Simulation summary

formula  symmetry  expt.  theory  atomic volume [Å3/atom]
marcasite-type OsP2  Pnnm  volume = 14.64 Å³/atom (diffraction)  PET-OMAD-S (machine-learned potential)  15
Sr$_{2}$ZrSnO$_{6}$  I4/m, No. 87  -  SCAN  14